First-principles data

formula  space group  case  functional  calculated E_g [eV]  experiment
Zn3Al2Te6  R3  -  HSE06  2.53  -
CaBe2Ge2  I4/mmm  -  r²SCAN  0.00  -
monoclinic Cl2 O11 Te6  P2_1, no. 4  -  r²SCAN  3.41  -
hexagonal Ca3 N1 Sb1  P6_3/mmc, no. 194  -  r²SCAN  1.16  -
tetragonal Bi1 O2 Th2  I4/mmm, no. 139  -  r²SCAN  0.00  -
rhombohedral Br1 Cl2 Cs1  R-3m, no. 166  -  HSE06  3.62  -
LaYSe4  P4mm  -  optB86b-vdW  0.00  -
orthorhombic Br9 P1 Te1  Ima2, no. 46  -  HSE06  2.14  -
monoclinic Br1 I3 Pb3 S1  P2_1/m, no. 11  -  HSE06+D3  2.56  -
rhombohedral Au1 O2 Y1  R-3m, no. 166  -  G0W0 with spin-orbit coupling  3.90  -
Li6TlPo  R-3m  -  r²SCAN  0.00  -
cubic Li1 S2 Sb1  Fd-3m, no. 227  -  HSE06  1.96  -
orthorhombic Cl4 K1 Sb1  Cmc2_1, no. 36  -  HSE06  1.63  -
Ba3O2(CN2)  P-3m1  -  HSE06+D3  3.72  -
trigonal As1 I1 Te1  P3m1, no. 156  -  an optimally tuned hybrid with spin-orbit coupling  1.02  -
cubic Ag1 In2 Pd3 Ti2  Pn-3m, no. 224  -  r²SCAN  0.00  -
rhombohedral Ag1 Nb1 O3  R3c, no. 161  -  HSE06  3.38  Ag1 Nb1 O3 (Pbcm): band gap 2.8 eV (polycrystal, UV-vis absorption)
rhombohedral Li8 O6 Pb1  R-3, no. 148  -  DD-r2SCANH with spin-orbit coupling  5.51  -
alpha-Li3BN2  -  -  HSE06  4.67  -
tetragonal Ge1 Li2 S4 Sn1  I-42m, no. 121  -  HSE06  2.41  -
orthorhombic Au1 Na1 Se1  Pnma, no. 62  -  HSE06  1.97  -
cubic C1 Rh3 Y1  Pm-3m, no. 221  -  r²SCAN  0.00  -
rhombohedral B2 H8 Na1 Rb1  R-3m, no. 166  start: r²SCAN  GW (G₀W₀@r2SCAN)  9.07  -
rhombohedral Lu1 S2 Sc1  R-3m, no. 166  -  r²SCAN  0.00  -